When monoclinic In₃GaP₃Bi [Cm, no. 8] is calculated with r2SCAN, the V/N is 27.0 Å³/atom.
We ran r2SCAN on rhombohedral Al₄RuRh₂ [R3m, no. 160] (+2% biaxial strain in the (0001) plane) and found that its V/N is 14.8 Å³/atom.
We ran r²SCAN+D3(BJ) on monoclinic TCNE (C₆N₄) [P2₁/c, no. 14] (+0.8% biaxial strain in the (010) plane) and found that its V/N is 15.0 Å³/atom.
We ran r2SCAN on trigonal HgCd₂Mg₃Se₆ [P3m1, no. 156] and found that its V/N is 27.7 Å³/atom.
When hexagonal SrNaSb [P6₃/mmc, no. 194] (-0.5% uniaxial strain along [1-100]) is calculated with AM05, the V/N is 31.3 Å³/atom.
We ran MS2 on orthorhombic ordered Si₀.₅Ge₀.₅ [Pmma, no. 51] and found that its V/N is 21.4 Å³/atom.
We ran r²SCANh on AuGaCl4 [I-4] and found that its V/N is 27.7 Å³/atom.
In experiments on unstrained Bi2O2Se (I4/mmm), the volume is 18.49 Å³/atom (diffraction). We ran PBEsol on tetragonal bismuth oxyselenide (Bi₂O₂Se) [I4/mmm, no. 139] (+1.5% uniaxial strain along [100]) and found that its V/N is 18.3 Å³/atom.
We ran PBEsol on Pt2PdNi4 [C2/m] (spins alternating (010) planes) (remark: doubtful: a label or description may not fit the structure that was computed) and found that its V/N is 12.4 Å³/atom.
When orthorhombic ScCuBe₂Te₄ [Aem2, no. 39] is calculated with HSE06, the V/N is 26.4 Å³/atom.
When cubic In₅CaO₈ [F4̄3m, no. 216] (at 15 GPa) is calculated with SevenNet-0 (machine-learned potential), the V/N is 13.4 Å³/atom.
When orthorhombic AgCuMgI₄ [Aem2, no. 39] is calculated with r2SCAN, the V/N is 35.1 Å³/atom.
We ran PBEsol on trigonal B₂Al₂NP₃ [P3m1, no. 156] and found that its V/N is 13.3 Å³/atom.
When orthorhombic ordered W₀.₇₅Mo₀.₂₅S₂ [Imm2, no. 44] (-2% biaxial strain in the (010) plane) is calculated with r²SCAN+D3(BJ), the V/N is 17.4 Å³/atom.
We ran MACE-MPA-0 (machine-learned potential) on orthorhombic Bi₂Hf₃Sb [Cmcm, no. 63] and found that its V/N is 24.0 Å³/atom.
When monoclinic In₃Ag₂Au₄ [C2/m, no. 12] is calculated with r2SCAN, the V/N is 19.7 Å³/atom.